Computed values

Al1 Mo3 (Pm-3n), (100) surface, outer planes as cut: Mo/AlMo2/Mo/AlMo2 at depths of 0.0/1.2/2.5/3.7 Å / rev-vdW-DF2 (remark: not checked against measurements) / work function: 4.33 eV
nickel monoaluminide (NiAl) (Pm-3m), (211) surface / RPBE//rev-vdW-DF2 (remark: not checked against measurements) / work function: 4.31 eV [lab value: NiAl (CsCl structure (B2), Pm-3m): work function = 4.81 eV ((110) face, photoemission low-energy cutoff)]
Al (100) / RPBE / work function: 4.24 eV
Cu(111) covered by one pseudomorphic Rh monolayer / r2SCAN+rVV10 (remark: the slab's magnetism may be an artefact; the added element's arrangement is assumed) / work function: 5.47 eV